Calculated properties

Crystal & Space group & Case & experiment & Method & Volume [Å³ per atom] \\
\hline
Mn$_2$AlSb & P2$_1$, No. 4 & +2% uniaxial strain along [001] & - & MACE-MPA-0 (machine-learned potential) & 15.4 \\
WO$_3$ & Cmcm, No. 63 & -3% uniaxial strain along [100] & unstrained WO3 (P21/c): volume = 13.22 Å³/atom (diffraction) & r2SCAN meta-GGA & 13.9 \\